Simulation summary

* SiPdGe in No. 129: LDA electronic density of states near the Fermi level (within about 0.2 eV) 0.464 states/eV per atom
* 2H-zinc sulphide, initial structure: wurtzite: PBEsol ΔHf -0.82 eV per atom; vs observed: ZnS (phase not stated): formation enthalpy -205.6 kJ/mol (298 K)
* ordered In0.5Ga0.5Se, 2D sheet, uniaxially strained by +2% along a shortest lattice vector: PET-OMat-S+D3(BJ) (machine-learned potential) lowest zone-center optical phonon frequency (negative if imaginary) 41.58 1/cm
* epsilon-FeSi-type nickel monosilicide: BLYP ΔHf -0.13 eV per atom; vs observed: NiSi (Pnma): formation enthalpy -0.446 eV/atom (298 K)
* VMoSSeTe2 in P3m1, at 0.5 GPa: WC magnetic moment 0.12 μB per atom
* ordered In0.5Ga0.5As0.5Sb0.5 in No. 25, -1.5% (010) biaxial strain: PET-OMat-S (machine-learned potential) elastic strain energy 4.143 meV atom⁻¹, average in-plane stress (σxx + σyy)/2 (tensile > 0) -1.489 GPa
* beta-quartz silicon dioxide, uniaxial [0001] strain of +1%: WC volume per atom 13.7 A^3/atom; vs observed: unstrained SiO2 (P6222): volume 13.23 Å³/atom (diffraction)
* PbSi5N8 in No. 166, +4.5% biaxial (0001) strain at constant perpendicular cell length: r2SCAN (remark: doubtful) ε(0) 19.0
* CuNa2CsS2 in No. 99: PBEsol computed electronic band gap 0.46 eV
* α-cristobalite-type CO2 in P41212, at 9 GPa: r²SCAN+D3(BJ)-ATM volume per atom 7.1 A^3/atom; vs observed: CO2 (Pa-3) at ambient pressure: volume 14.82 Å³/atom (150 K, diffraction)
* Zn2Ge2AsP3 in C2, at 4.5 GPa: SCAN hole eff. mass (directional harmonic avg.) 0.215 m0
* YTaO4 in P-4m2: PBEsol volume per atom 11.2 A^3/atom; vs observed: YTaO4 (P2/c): volume 12.21 Å³/atom (diffraction)